{"compound": "In3Al2N5", "space_group": "Imm2", "method": "DFT (PBEsol)", "formation energy per atom [eV per atom]": -0.5}
{"compound": "Pd3InCu2", "space_group": "P-3m1", "method": "DFT (PBEsol)", "ab-plane ρ × λ [10⁻¹⁶ Ω m²]": 9.271, "ρ0 × λ (∥ c) [10⁻¹⁶ Ω m²]": 12.16, "Poisson's ratio from the Hill-averaged bulk and shear moduli": 0.364, "polycrystalline longitudinal sound velocity [km/s]": 4.513, "isotropic aggregate VS [km/s]": 2.089, "Debye temperature from elastic constants [K]": 286.0}
{"compound": "SiSn", "space_group": "Pmma", "system": "+1.2% equibiaxial strain in (001)", "method": "vdW-DF-C09", "elastic strain energy [meV per atom]": 1.682, "mean in-plane normal stress in the tension-positive convention [GPa]": 0.901}
{"compound": "CsRbCd2P2", "space_group": "P4mm", "system": "+1.6% equibiaxial strain in (001)", "method": "r2SCAN meta-GGA", "elastic strain energy [meV per atom]": 2.808, "mean in-plane normal stress in the tension-positive convention [GPa]": 0.935}
{"compound": "Ba2LaHfO6", "space_group": "C2/m", "method": "DFT (PBEsol)", "DOS within ~0.4 eV of EF [states/eV per atom]": 0.837, "polycrystalline shear modulus in the Voigt-Reuss-Hill approximation [GPa]": 43.09, "VRH-averaged elastic modulus E [GPa]": 114.6, "Poisson's ratio from the Hill-averaged bulk and shear moduli": 0.330, "polycrystalline longitudinal sound velocity [km/s]": 4.915, "isotropic aggregate VS [km/s]": 2.478}
{"compound": "Nb3CuN", "space_group": "Pm-3m", "method": "DFT (PBEsol)", "direction-averaged Drude plasma frequency [eV]": 4.322, "orientation-averaged ρλ product [10⁻¹⁶ Ω m²]": 8.797, "Poisson's ratio from the Hill-averaged bulk and shear moduli": 0.352, "polycrystalline longitudinal sound velocity [km/s]": 6.258, "isotropic aggregate VS [km/s]": 2.994, "Debye temperature from elastic constants [K]": 411.4}
{"compound": "CdGaSbSe", "space_group": "R3m", "system": "-2% equibiaxial strain in (0001)", "method": "DFT (PBEsol)", "average volume per atom [Å³ per atom]": 27}
{"compound": "SrYAl4", "space_group": "F-43m", "system": "+1% biaxial strain in the (110) plane", "method": "r2SCAN meta-GGA", "remark": "without LO-TO splitting", "top zone-centre optical mode [1/cm]": 337}
{"compound": "Lu3Al", "space_group": "Pm-3m", "system": "lattice fixed to that of La3Al", "method": "r2SCAN meta-GGA", "DOS within ~0.2 eV of EF [states/eV per atom]": 1.042, "Fermi velocity averaged over the Fermi surface [10⁵ m/s]": 3.728}
{"compound": "SnSe (stannous selenide)", "space_group": "Fmm2", "system": "pressurized to 4 GPa", "method": "vdW-DF3-opt2", "DOS within ~0.2 eV of EF [states/eV per atom]": 0.233, "Fermi velocity averaged over the Fermi surface [10⁵ m/s]": 5.504}
{"compound": "InSeS2", "space_group": "P1", "method": "rVV10", "formation energy per atom [eV per atom]": -0.3}
{"compound": "Cs3KI4", "space_group": "Cmmm", "method": "DFT (PBEsol)", "formation energy per atom [eV per atom]": -1.7}
{"compound": "Cs4AuLiAs2", "space_group": "C2/m", "method": "PBEsol+D3(BJ)", "computed minimum vertical band gap [eV]": 0.907}
{"compound": "YSc2S3", "space_group": "P-3m1", "method": "DFT (PBEsol)", "lowest q = 0 optical phonon frequency ν_opt (minus sign if imaginary) [1/cm]": 135.9, "phonon contribution to the basal-plane electrical resistivity at 300 K [uOhm cm]": 26.04, "300 K lattice-scattering resistivity along c [uOhm cm]": 23.86, "λ": 0.658, "mean free path of electrons at 300 K [nm]": 3.925}
{"compound": "BaSrCa2P2O", "space_group": "I4mm", "system": "[001] axis strained uniaxially by -0.5%", "method": "HISS", "computed bandgap energy [eV]": 1.8}
{"compound": "Sc6Al2NO", "space_group": "Fm-3m", "method": "SevenNet-0 (machine-learned potential)", "average volume per atom [Å³ per atom]": 17}
{"compound": "Mg5ZnO6", "space_group": "P4/mmm", "system": "pressurized to 4.5 GPa", "method": "r2SCAN meta-GGA", "lattice parameter a [Å]": 2.953, "c-axis lattice parameter [Å]": 12.53, "ρ_calc [g/cc]": 4.300, "avg. NN distance rNN [Å]": 2.078, "shortest bond length from Zn to its first coordination sphere [Å]": 2.088, "distance from Zn to its farthest first-shell neighbor [Å]": 2.122}
{"compound": "Ga7NP6", "space_group": "I-4m2", "method": "TASK", "computed bandgap energy [eV]": 1.7}
{"compound": "LaPbO2Br", "space_group": "I4mm", "system": "-1% equibiaxial strain in (001)", "method": "MACE-MPA-0 (machine-learned potential)", "average volume per atom [Å³ per atom]": 22}
{"compound": "BeAu2Br4", "space_group": "I-42m", "method": "SCAN+rVV10", "directional harmonic mean hole mass ⟨1/mh*⟩⁻¹ [m₀]": 0.731}
{"compound": "In3GaSbAs3", "space_group": "Amm2", "method": "PET-OMat-S (machine-learned potential)", "formation energy per atom [eV per atom]": -0.2}
{"compound": "SiO2", "space_group": "I-42d", "system": "+2% uniaxial strain along [110]", "method": "r2SCAN meta-GGA", "average volume per atom [Å³ per atom]": 15, "expt.": "unstrained SiO2 (P3221): volume 12.56 Å³/atom (diffraction)"}
{"compound": "RbLiMgO2", "space_group": "C2/m", "method": "r2SCAN+D3(BJ)-ATM", "direction-averaged optical dielectric constant": 2.906, "zero-frequency electronic refractive index (directional average)": 1.705}
{"compound": "HfTa2W3", "space_group": "Amm2", "method": "DFT (PBEsol)", "polycrystalline longitudinal sound velocity [km/s]": 4.364, "isotropic aggregate VS [km/s]": 2.136, "Debye temperature from elastic constants [K]": 278.0}
{"compound": "ZrNbGe2Sb2", "space_group": "P4mm", "method": "DFT (PBEsol)", "remark": "without LO-TO splitting", "top zone-centre optical mode [1/cm]": 245}
{"compound": "KRhSe2", "space_group": "R-3m", "method": "DFT (PBEsol)", "average volume per atom [Å³ per atom]": 22}
{"compound": "BaSrCaS3", "space_group": "C2/m", "method": "r2SCAN+D4", "εs": 12}
{"compound": "MgBeSn2As4", "space_group": "I-4", "method": "rSCAN", "formation energy per atom [eV per atom]": -0.3}
{"compound": "Ru7Pt", "space_group": "P-6m2", "method": "DFT (PBEsol)", "bulk modulus B [GPa]": 337}
{"compound": "CuSnBi", "space_group": "P6_3mc", "system": "pressurized to 2 GPa", "method": "DFT (PBEsol)", "average volume per atom [Å³ per atom]": 23}
{"compound": "In2Ga2AsP3", "space_group": "R3m", "system": "pressurized to 0.5 GPa", "method": "r2SCAN meta-GGA", "lattice parameter a [Å]": 4.029, "c-axis lattice parameter [Å]": 40.38, "ρ_calc [g/cc]": 4.712, "avg. NN distance rNN [Å]": 2.382, "shortest bond length from P to its first coordination sphere [Å]": 2.189, "distance from P to its farthest first-shell neighbor [Å]": 2.457}
{"compound": "CaBr2 (calcium dibromide)", "space_group": "R-3m", "method": "DFT-LDA", "computed minimum vertical band gap [eV]": 4.436}